- Cs2NiF5 in P4/mmm: MS1 largest spin moment on one atom 0.830 μB
- Cu2ZnGeTe3Se in P1, P1-ordered, unlike-pair fraction 42%: HSE06 (remark: doubtful: it includes the strain energy of another functional's geometry) energy relative to the Cm order with 50% unlike pairs 2.467 meV/atom
- MnFe5Ga4 in P4/mmm: PBEsol net magnetic moment 0.4 μB/atom
- SrSc2HfO6 in R-3: HSE06 elastic constant C33 245.2 GPa, elastic constant C44 61.99 GPa, Poisson's ratio (Hill average) 0.280, longitudinal speed of sound in a polycrystal 6.712 km/s, transverse speed of sound in a polycrystal 3.713 km/s, elastic Debye temperature 511.1 K
- W3Pb in Pm-3n, (111) in-plane biaxial strain of +1.5%: mBEEF reflectance at 589 nm 55.94 %, refractive index at 589 nm 4.628, extinction coefficient at 589 nm 3.215, refractive index at 193 nm 1.825, extinction coefficient at 193 nm 2.446
- ZrCoSi in Pnma, (010) in-plane biaxial strain of +1.2%: optPBE-vdW density of states within about 0.4 eV of the Fermi level 0.755 states/eV per atom, energy relative to the unstrained cell 3.531 meV/atom, mean in-plane stress, positive in tension 3.124 GPa
- KBa2O6I in Fm-3m: BEEF-vdW volume 17 Å³/atom
- BaPtAl2 in Cmcm: r2SCAN (remark: doubtful: it includes the strain energy of another functional's geometry) formation energy -0.9 eV/atom
- TiMo in P4/nmm, in the MoW lattice: TM density of states within about 0.2 eV of the Fermi level 1.416 states/eV per atom, mean Fermi velocity 3.282 10⁵ m/s
- CuGa4AlTe8 in P-42m, -1.5% [001] uniaxial strain: r2SCAN onset of strong absorption (10 per μm) 1.732 eV, reflectance at 589 nm 32.36 %, refractive index at 589 nm 3.494, extinction coefficient at 589 nm 0.682, refractive index at 193 nm 1.503, extinction coefficient at 193 nm 2.307
- Ba2Bi2O7 in C2/m, (010) in-plane biaxial strain of -3.6%: GW (G₀W₀@r2SCAN) calculated band gap 3.0 eV
- ordered In0.5Ga0.5As in Pmm2: PBEsol density 6.749 g/cm³, mean distance to the nearest neighbour 2.755 Å, lattice constant a 5.323 Å, lattice constant b 5.335 Å, lattice constant c 2.897 Å, mean distance from the As site to its 6 nearest neighbours 2.803 Å
- La2Cu2O5 in Pbam, (100) in-plane biaxial strain of -0.8%: PET-MAD-S 1.6 (machine-learned potential) volume 12 Å³/atom; vs experimental value: unstrained La2Cu2O5 (Pbam): volume = 12.44 Å³/atom (10 K, diffraction)
- ZrTi2V6 in C2/m, pressure: 15 GPa: PBEsol lattice constant a 9.072 Å, lattice constant b 4.234 Å, lattice constant c 6.504 Å, density 6.770 g/cm³, mean distance to the nearest neighbour 2.480 Å, shortest distance from Ti to its first shell of neighbours 2.484 Å
- Mo4IrRhCu2 in P4/mmm, (001) in-plane biaxial strain of -1.5%: r2SCAN strain normal to the (001) plane 1.548 %
- β-TiPt: PBEsol density of states within about 0.2 eV of the Fermi level 1.359 states/eV per atom, mean Fermi velocity 4.073 10⁵ m/s
- demicheleite-(I) (BiSI) in Pnma: r2SCAN+D4 volume 31 Å³/atom; vs experimental value: volume = 29.62 Å³/atom (diffraction)
- Pd5Ag2Te in I4mm, +2.4% uniaxial strain along [001]: r2SCAN density of states within about 0.2 eV of the Fermi level 0.413 states/eV per atom, energy relative to the unstrained cell 1.818 meV/atom, uniaxial stress, positive in tension 1.304 GPa
- BaPtO3 in Cmcm: LMBJ (remark: doubtful) mean electron effective mass 2.24 m_e
- Mg2Ni3O8 in C2/m: PET-OMat-S+D3(BJ) (machine-learned potential) volume 10 Å³/atom
- MgMnCu4Cd2 in P4/mmm: r2SCAN formation energy 0.0 eV/atom
- PuGa in R-3m: PBEsol (remark: not the ground state) density of states within about 0.2 eV of the Fermi level 2.288 states/eV per atom, mean Fermi velocity 2.092 10⁵ m/s, spin polarisation near the Fermi level 62.37 %, largest spin moment on one atom 4.136 μB, energy relative to the I4/mmm structure 189.1 meV/atom
- ScTa6Nb2 in P-3m1, -1% [11-20] uniaxial strain: PBEsol volume 18 Å³/atom
- CuAl2-type FeGe2, +2% [100] uniaxial strain: r2SCAN (remark: doubtful: the average over energy may be far from the value at the Fermi level itself, and can even change the other way) density of states within about 0.2 eV of the Fermi level 0.387 states/eV per atom
- TmMg3 in Pm-3m: SevenNet-l3i5 (machine-learned potential) formation energy 0.0 eV/atom
- A15 Nb3Ge: PET-MAD-S 1.6 (machine-learned potential) volume 17 Å³/atom; vs experimental value: volume = 17.25 Å³/atom (diffraction)
- C16Co2F24S8 in P-1: r2SCAN (remark: doubtful: it includes the strain energy of another functional's geometry) formation energy -1.1 eV/atom
- Ti4TaCrC4 in P3m1: LDA density of states within about 0.2 eV of the Fermi level 0.542 states/eV per atom
- FeRh2Al3 in P4/mmm: HSE06 formation energy -0.9 eV/atom
- Hf4ZrRh in P4/mmm, +1% [001] uniaxial strain: PBEsol density of states within about 0.2 eV of the Fermi level 1.011 states/eV per atom, energy relative to the unstrained cell 0.236 meV/atom, uniaxial stress, positive in tension 0.659 GPa
- As2SSe2 in R-3m, at 2 GPa: N12-SX calculated band gap 0.7 eV; vs experimental value: As2SSe2 (amorphous) at ambient pressure: optical gap = 1.62 eV (298 K, photon energy where absorption coefficient is about 8 cm-1, optical transmission)
- PbZn7O8 in P3m1, ε_biax = +4.5% in the (0001) plane, all other strains zero: r2SCAN mean electron effective mass 0.53 m_e